DFT results

Hg₅SSeTe₃ [#160], uniaxial strain ∥ [0001]: +2%, transverse dimensions constant by SOGGA => energy relative to the unstrained cell 2.922 meV/atom, uniaxial stress, positive in tension 1.516 GPa
AlB2-type TiB₂ by AM05 => volume 8 Å³/atom; vs measured: volume 8.59 Å³/atom (diffraction)
Co₂AlSi₂ [#164], biaxial ε∥ = +2%, (0001) plane by HSE => volume 12 Å³/atom
TaBSe [#166] by DFT-LDA => formation energy -0.9 eV/atom